Simulation summary

- Rh2Cu3 [I4/mmm], at 16 GPa: DFT (PBEsol) frequency of the lowest Γ-point optical mode (negative values denote imaginary frequencies) 113.3 cm⁻¹
- PdFe7 [R-3m]: DFT (PBEsol) calculated band gap 0.00 eV
- Mn2GeTe4 [I-42m]: PBEsol+U net spin moment 0.00 Bohr magnetons per atom
- Ti2SnS3Se3 [P3m1]: DFT (LDA) calculated band gap 0.00 eV
- Al3NPAs [Imm2], under uniaxial strain of +1% in the [010] direction: hybrid DFT (HSE06) calculated band gap 1.24 eV
- ordered K0.5Li0.5CuBr2 [I222], uniaxial ε_[010] = +1%, ε_⊥ = 0: HISS calculated band gap 4.07 eV
- Al7P4As2Sb [R3m]: PET-OMat-S (machine-learned potential) formation energy -0.48 eV/atom
- half-Heusler IrTaGe, +1% (110) biaxial strain: DFT (PBEsol) atomic volume 17.8 Å³ per atom
- D022 Pt3V, under uniaxial strain of -0.75% in the [110] direction: r2SCAN+D3(BJ) atomic volume 14.5 Å³ per atom [observed: unstrained Pt3V (I4/mmm): volume = 14.58 Å³/atom (diffraction)]
- SnNbHf [I4mm]: PET-OMat-S (machine-learned potential) G_Hill 63.11 GPa, VRH-averaged elastic modulus E 162.6 GPa, C11 178.8 GPa, C12 131.1 GPa, C13 73.90 GPa, C33 236.9 GPa
- ordered Ba0.5Sr0.5La2ZnO5 [I422]: r2SCAN+D3(BJ)-ATM atomic volume 15.0 Å³ per atom
- AlGaPBi [Cc]: DFT (r2SCAN) calculated band gap 0.89 eV
- InPbCsCl6 [P312]: AM05 atomic volume 37.7 Å³ per atom
- RhPbF6 [R-3]: SevenNet-l3i5 (machine-learned potential) formation energy -1.91 eV/atom
- Y2PdAg [P4/mmm], +2% biaxial strain in the (110) plane, other dimensions held: DFT (r2SCAN) (remark: doubtful) ⟨v_F⟩ 5.120 10⁵ m/s, strain energy per atom 9.377 meV per atom
- NaSr2LaTe4 [P2/m]: hybrid DFT (HSE06) (remark: without LO-TO splitting) highest Γ-point phonon frequency 157 cm⁻¹